Compound; Symmetry; Theory; Static dielectric constant κ; experiment
rock-salt rubidium fluoride; -; B3LYP; 6.9; static permittivity 6.48 (293 K)
tetragonal KN3; I4/mcm; HSE06+D3; 5.2; static permittivity 6.9
BaTe4O9; C2/c, monoclinic; RPBE; 20.1; BaTe4O9 (monoclinic): static permittivity 17.5 (ceramic, microwave)
SrGeO3; Pm-3m; r²SCAN+D3; 19.4; static permittivity 100 (perovskite, approximate, powdered compact, capacitance at 100 kHz, decompressed high-pressure phase, far-IR reflectivity and capacitance)
rubidium cobalt trifluoride; Pm-3m, cubic; r²SCAN+D4, with PBEsol+U's ε∞; 6.5; static permittivity 6.32 (infrared reflectivity fit)
c-elemental silicon; -; GGA-PBEsol; 13.3; static permittivity 11.7 (300 K)
BaGd2ZnO5; Pnma; BLYP; 30.4; static permittivity 17.2 (ceramic, at 9.8 GHz)
rock-salt potassium bromide; -; r²SCAN+D3; 4.6; static permittivity 4.9 (B1, 10^2 to 10^10 Hz)